Computed values

Crystal	Symmetry	System	Method	Remark	Result	lab value
Mg3ZnTe4	P-43m	-	TPSS	doubtful	conduction-band effective mass 0.18 mₑ	-
Mg2CdO3	C2/m, #12	+0.75% biaxial strain in the (100) plane	DFT (LDA)	-	ΔE vs. the undeformed cell 1.132 meV per atom; average in-plane stress (tensile positive) 2.297 GPa	-
hexagonal close-packed palladium	-	-2% biaxial strain in the (10-10) plane	DFT-PBEsol	-	minimum optical phonon frequency ω_min at the Γ point (imaginary modes negative) 69.07 cm-1	-
ScFeO3	P4mm, #99	-	DFT-PBEsol	not the ground state	magnetization M 0.9 μ_B/atom	-
FeTaS4	P-6m2, #187	+4.5% biaxial strain in the (0001) plane	SCAN	-	density of states within about 0.2 eV of the Fermi energy 0.521 states/eV per atom; spin polarization ratio near the Fermi energy -41.32 %; largest on-site spin moment 2.453 μ_B	-
HfZrS2Se2	-	sheet	HSEsol	-	calculated direct band gap 1.329 eV	-
HfZr3Se8	P-3m1, #164	+1.6% biaxial strain in the (0001) plane	optB86b-vdW	doubtful: the gap is so narrow that the bands may be crossed or inverted	calculated direct band gap 0.250 eV	-
MnCo6	Cmcm	-	DFT-PBE	doubtful: it includes the strain energy of another functional's geometry	ΔH_f 0.3 eV/atom	-
Rb2Mg2SbBi	P4mm, #99	-	HSE06@PBE	-	calculated direct band gap 1.259 eV	-
TaGe	F-43m	-	DFT-PBEsol	-	density of states within about 0.2 eV of the Fermi energy 0.832 states/eV per atom; average band velocity magnitude at E_F 3.794 10⁵ m/s	-
Ge6CoNiAs6	P21, #4	-	DFT-PBE	-	largest on-site spin moment 0.000 μ_B	-
InS	P63/mmc	-	r2SCAN+D3(BJ)	without LO-TO splitting	highest optical phonon frequency at Γ 298 cm-1	InS (Pnnm): highest zone-centre phonon = 317.6 cm⁻¹ (single crystal, 300 K, Raman scattering)
RuFeBr6	-	nanosheet, -1.6% biaxial strain in its plane	PET-OMat-S (machine-learned potential)	-	ΔE vs. the undeformed cell 11.27 meV per atom; average in-plane stress (tensile positive) -1.179 N/m	-
WMoS4	P-6m2, #187	+2.4% biaxial strain in the (0001) plane	DFT-r2SCAN	-	conduction-band effective mass 0.61 mₑ	-
germanium monotelluride (GeTe)	F-43m, #216	-	DFT-PBE	-	relative total energy (R3m phase taken as zero) 253.1 meV per atom	-
Ge3Sn	P3m1, #156	-	DFT (LDA)	-	atomic volume 25 Å3/atom	-
cubic antiperovskite Ca3BiN	-	on the lattice of Ca3AuN	SevenNet-l3i5 (machine-learned potential)	-	arithmetic mean of the Voigt and Reuss shear moduli 40.87 GPa; VRH Young's modulus 102.0 GPa; second-order elastic constant C11 122.0 GPa; second-order elastic constant C12 39.85 GPa; second-order elastic constant C44 40.72 GPa	-
cubic strontium titanium oxide	-	-	DFT-HSE06	-	calculated VBM–CBM gap 3.3 eV	band gap = 3.2 eV (powder, photoelectrochemical photocurrent spectrum)
BaPbSn2O6	Amm2, #38	+1.6% biaxial strain in the (001) plane	HSE06@PBE	-	calculated VBM–CBM gap 2.0 eV	-
vacancy-ordered double perovskite cesium hexaiodotellurate	-	-	DFT-PBEsol	-	ΔH_f -1.1 eV/atom	-
monoclinic ZrO2	P21/c	-	DFT-PBE	-	conduction-band effective mass 1.65 mₑ	-
YSc6InN8	C2/m, #12	at 9 GPa	DFT-PBE	-	calculated direct band gap 0.387 eV	-
Al2TeSe	R3m, #160	on the lattice of Ga2TeSe	HSE06@PBE	-	calculated VBM–CBM gap 1.3 eV	-
Ga2SeS	-	nanosheet, -1% biaxial strain in its plane	PET-OMAD-S (machine-learned potential)	-	ΔE vs. the undeformed cell 1.762 meV per atom; average in-plane stress (tensile positive) -1.000 N/m	-